Simulation summary

compound & space group & case & functional & result & measured \\
\hline
LaScAl2O6 & P-3m1 & -0.5% biaxial strain in the (10-10) plane & r2SCAN & theoretical smallest direct gap 4.222 eV & - \\
MgZnF4 & Cmmm & +1.6% uniaxial strain along [010] & HSE06@PBE & theoretical smallest direct gap 7.735 eV & - \\
cubic PbHfO3 & Pm-3m & - & revPBE & harmonic average of the effective mass of holes over crystal directions 0.462 m0 & - \\
rhombohedral In4BP3Sb2 & R3m & - & PBEsol & average volume per atom 26.0 Å3/atom & - \\
tetragonal ScNbSi4 & I4/mmm & - & PBEsol & density of states within about 0.2 eV of the Fermi energy 0.542 states/eV per atom & - \\
tetragonal Ag2AlInTe4 & I-4 & (001)-plane biaxial strain: -0.8% & HSE06@PBE & theoretical smallest direct gap 1.416 eV & - \\
VCoB2 & I-4m2 & at 5 GPa & r2SCAN & average volume per atom 8.2 Å3/atom & - \\
trigonal Ga2NP & P3m1 & - & PBE & formation energy from the elements -0.20 eV per atom & - \\
rocksalt GeS & Fm-3m & - & LAK & theoretical energy band gap 0.41 eV & GeS (Pnma): band gap 1.59 eV (single crystal, room-temperature absorption) \\
monoclinic Sn3GeSi2N8 & Pm & (001)-plane biaxial strain: +1.5% & MACE-MPA-0 (machine-learned potential) & average volume per atom 14.2 Å3/atom & - \\
kesterite-type Cu2ZnSnS4 & - & - & PBEsol & lattice constant a 5.377 Å; c 10.76 Å; density ρ 4.690 g cm⁻³; average nearest-neighbor distance ⟨dNN⟩ 2.303 Å & a = 5.436, c = 10.835 Å (powder XRD), density 4.61 g/cm³ (tetragonal) \\
WRuO4 & Cmmm & at 8 GPa & PBEsol & lattice constant a 6.709 Å; lattice parameter b 6.779 Å; c 2.748 Å; density ρ 9.270 g cm⁻³; average nearest-neighbor distance ⟨dNN⟩ 1.936 Å; average Ru-site bond length (6 nearest neighbors) 1.985 Å & - \\